Mo2Zn (space group No. 164)
functional: PET-MAD-S 1.6 (machine-learned potential)
bulk modulus: 206 GPa

L12 UIr3, (111) surface plane, film thickness 11.6 Å
functional: LDA+SOC
workfunction: 4.62 eV

Zn4SSeTe2 (space group No. 25), neutral S-site vacancy, 32 atoms/cell
functional: LDA
calculated widest DOS gap near the Fermi level EF: 1.502 eV
calculated highest occupied to lowest unoccupied eigenvalue gap: 1.502 eV

CrAl4 (space group No. 87), (110) surface plane, film thickness 9.1 Å
functional: r2SCAN
DOS near EF (about ±0.2 eV): 0.459 states/eV per atom
spin polarization near the Fermi level: 4.08 %
largest atomic spin magnetic moment: 3.205 Bohr magnetons

Te2Se, 2D slab
functional: HISS
calculated widest DOS gap near the Fermi level EF: 1.299 eV
calculated highest occupied to lowest unoccupied eigenvalue gap: 1.299 eV

In2GaSb3 (space group C2/m)
functional: HSE06
DOS near EF (about ±0.4 eV): 0.519 states/eV per atom

Y3Sb2S (space group No. 164)
functional: PBEsol
frequency of the lowest Γ-point optical mode (negative values denote imaginary frequencies): 88.79 1/cm

ZrPtSi (space group No. 62), As dopant on a Si site, sublattice concentration 1/8
functional: HSE06
energy of substitution: 0.49 eV

Ta2MoN3 (space group No. 189), (10-11) surface plane, film thickness 9.7 Å
functional: r2SCAN
workfunction: 3.99 eV

Cs4AuBr3 (space group No. 65)
functional: LC-ωPBE
calculated widest DOS gap near the Fermi level EF: 8.177 eV
calculated highest occupied to lowest unoccupied eigenvalue gap: 8.177 eV

Co3PdNi4 (space group No. 160), Au dopant on a Ni site (site 3 of 4), dopant: Au, 25%
functional: r2SCAN+rVV10
DOS near EF (about ±0.4 eV): 1.009 states/eV per atom
spin polarization near the Fermi level: -71.45 %
net spin magnetic moment per cell: 8.171 Bohr magnetons
largest atomic spin magnetic moment: 2.089 Bohr magnetons

Pd2In (space group Pnma), (010) surface, 10.4 Å film
functional: MS-B86bl
remark: doubtful: it includes the strain energy of another functional's geometry
E_surf: 1.27 J/m²

CaCu2Zn2 (space group I4/mmm), (100) surface, 8.2 Å film
functional: HSE06
remark: doubtful: it includes the strain energy of another functional's geometry
E_surf: 0.86 J/m²

zinc metasilicate (ZnSiO3) (space group No. 72), Sn dopant on a Zn site, sublattice concentration 1/8
functional: r2SCAN
remark: doubtful: it includes the strain energy of another functional's geometry
energy of substitution: 1.72 eV

CdZn3Se3Te (space group No. 160)
functional: HSE06
E_f: -0.75 eV/atom

CaIn2Ga2 (space group No. 139), (100) surface plane, film thickness 9.1 Å
functional: r2SCAN
DOS near EF (about ±0.2 eV): 0.434 states/eV per atom

monocalcium aluminate (CaAl2O4) (space group No. 11), P dopant on an O site (site 2 of 4), dopant: P, 12.5%
functional: r2SCAN+D4
remark: doubtful: the moment doesn't fit the electron count, so bands are partly filled on this k-mesh
calculated widest DOS gap near the Fermi level EF: 1.971 eV
calculated highest occupied to lowest unoccupied eigenvalue gap: 0.000 eV

Mg2Zn8Se2Te5S3 (space group No. 6)
functional: LDA
hole effective mass (harmonic mean over directions): 0.266 m_0

A15 Ta3Sn, Sb dopant on a Sn site, sublattice concentration 1/16
functional: r2SCAN+SOC
remark: doubtful: it includes the strain energy of another functional's geometry
energy of substitution: -0.35 eV

Lu2Te3 (space group Fddd)
functional: SOGGA
calculated electronic band gap: 0.49 eV

BaIr4Ge6 (space group I-42m), (001) surface, 13.4 Å film
functional: r2SCAN+rVV10+SOC
DOS near EF (about ±0.2 eV): 0.361 states/eV per atom

α-silver gallium oxide (space group No. 166)
functional: r2SCAN
cell parameter a: 2.984 angstrom
unit-cell parameter c: 18.63 angstrom
experiment: a = 2.989, c = 18.523 Å (3-layer polytype, powder XRD)

NbVInC (space group No. 164), Mo dopant on a Nb site, sublattice concentration 1/8
functional: r2SCAN+rVV10
remark: doubtful: the average over energy may be far from the value at the Fermi level itself, and can even change the other way
DOS near EF (about ±0.4 eV): 0.565 states/eV per atom

Ba2Pt, (11-20)-oriented film, thickness t ≈ 9 Å
functional: PBEsol
cell parameter a: 7.669 angstrom
b-axis lattice constant: 7.826 angstrom
mean nearest-neighbour distance: 2.955 angstrom
vertical distance between the top and bottom atoms: 6.686 angstrom